First-principles data

HfTiVTa2C5 in No. 6, +2.4% (001) biaxial strain | r2SCAN meta-GGA | unit-cell parameter a 5.556 Å | b 3.206 Å | lattice constant c 12.66 Å | D$_{calc}$ 10.42 g/cm3 | average nearest-neighbor distance 2.184 Å | shortest V nearest-neighbour distance 2.030 Å
Bi$_3$ScSb$_2$Te$_9$ in P3m1, +0.5% uniaxial strain along [11-20] | HSE06+D3 | unit-cell parameter a 4.298 Å | lattice constant c 30.93 Å | D$_{calc}$ 6.907 g/cm3 | average nearest-neighbor distance 3.015 Å | shortest Te nearest-neighbour distance 2.869 Å | longest center-to-vertex distance in the Te coordination polyhedron 3.287 Å
H$_4$PbNCl$_3$ in R3 | DFT (PBEsol) | unit-cell parameter a 7.438 Å | lattice constant c 10.64 Å | D$_{calc}$ 3.240 g/cm3 | average nearest-neighbor distance 1.618 Å
CuRuMoW in Pmm2 | r2SCAN meta-GGA | unit-cell parameter a 2.759 Å | b 4.349 Å | lattice constant c 4.742 Å | D$_{calc}$ 12.97 g/cm3 | average nearest-neighbor distance 2.674 Å | shortest W nearest-neighbour distance 2.705 Å
Nd$_2$CN$_2$O$_2$ in P-3m1 | DFT (PBEsol) | unit-cell parameter a 3.832 Å | lattice constant c 8.222 Å | D$_{calc}$ 5.724 g/cm3 | average nearest-neighbor distance 1.847 Å [expt.: a = 3.884, c = 8.311 Å (powder X-ray diffraction)]
Al$_3$In$_3$Se$_2$Te$_4$ in Cm, +0.5% biaxial strain in the (001) plane | HSE06+D3 | unit-cell parameter a 18.97 Å | b 4.074 Å | lattice constant c 10.59 Å | D$_{calc}$ 4.633 g/cm3 | average nearest-neighbor distance 2.630 Å | shortest Al nearest-neighbour distance 2.501 Å
C$_{13}$H$_{10}$N$_4$O$_5$ in C2, -3% biaxial strain in the (010) plane | HSE06+D3 | unit-cell parameter a 20.17 Å | b 4.808 Å | lattice constant c 6.521 Å | D$_{calc}$ 1.651 g/cm3 | average nearest-neighbor distance 1.146 Å | shortest C nearest-neighbour distance 1.078 Å [expt.: C13H10N4O5 (C2): a = 20.95, b = 4.712, c = 6.715 Å (single crystal, single-crystal X-ray diffraction, on the paper's own axes)]
Al$_3$GaSbPAs$_2$ in Amm2 | HSE06 hybrid DFT | unit-cell parameter a 4.063 Å | b 8.141 Å | lattice constant c 11.49 Å | D$_{calc}$ 3.960 g/cm3 | average nearest-neighbor distance 2.444 Å
Sn$_3$Zn$_4$SiP$_8$ in C2, -1.2% biaxial strain in the (001) plane | HSE06 hybrid DFT | unit-cell parameter a 7.820 Å | b 10.99 Å | lattice constant c 7.977 Å | D$_{calc}$ 4.329 g/cm3 | average nearest-neighbor distance 2.351 Å | shortest Sn nearest-neighbour distance 2.468 Å
wolframite-type MgWO4 in P2/c, +1.5% uniaxial strain along [100] | DFT (PBEsol) | unit-cell parameter a 4.759 Å | b 5.651 Å | lattice constant c 4.916 Å | D$_{calc}$ 6.836 g/cm3 | average nearest-neighbor distance 1.884 Å | shortest W nearest-neighbour distance 1.806 Å [expt.: MgWO4 (P2/c): a = 4.688 Å (single crystal, 293 K, single-crystal X-ray diffraction, on the paper's own axes); unstrained MgWO4 (P2/c): density = 6.89 g/cm³]
Ag2PbSnO4 in P-6m2, at 6 GPa | r2SCAN meta-GGA | unit-cell parameter a 3.864 Å | lattice constant c 9.798 Å | D$_{calc}$ 7.939 g/cm3 | average nearest-neighbor distance 2.134 Å | shortest Sn nearest-neighbour distance 1.936 Å | longest center-to-vertex distance in the Sn coordination polyhedron 1.936 Å
PtIrBaO$_6$ in P312 | r2SCAN meta-GGA | unit-cell parameter a 5.287 Å | lattice constant c 5.731 Å | D$_{calc}$ 7.428 g/cm3 | average nearest-neighbor distance 2.040 Å
Al8C2S7O in Cm | HSE06 hybrid DFT | unit-cell parameter a 9.970 Å | b 6.671 Å | lattice constant c 10.08 Å | D$_{calc}$ 2.385 g/cm3 | average nearest-neighbor distance 2.056 Å | lattice parameter β (conventional cell) 94.43 °
HfTiZr4Si4 in P4/m, -2% biaxial strain in the (001) plane | r2SCAN meta-GGA | unit-cell parameter a 6.825 Å | lattice constant c 3.794 Å | D$_{calc}$ 6.612 g/cm3 | average nearest-neighbor distance 2.588 Å | shortest Ti nearest-neighbour distance 2.675 Å | longest center-to-vertex distance in the Ti coordination polyhedron 2.675 Å
baddeleyite-type TiO2 in P21/c, +2% uniaxial strain along [010] | HSE06 hybrid DFT | unit-cell parameter a 4.770 Å | b 4.949 Å | lattice constant c 4.993 Å | D$_{calc}$ 4.571 g/cm3 | average nearest-neighbor distance 1.911 Å | shortest O nearest-neighbour distance 1.874 Å [expt.: unstrained TiO2 (akaogiite, P21/c): density = 4.72 g/cm³]
Ge3Si3C2 in Pmm2, -1.2% uniaxial strain along [001] | r2SCAN meta-GGA | unit-cell parameter a 3.533 Å | b 3.575 Å | lattice constant c 9.982 Å | D$_{calc}$ 4.296 g/cm3 | average nearest-neighbor distance 2.133 Å | shortest Si nearest-neighbour distance 2.019 Å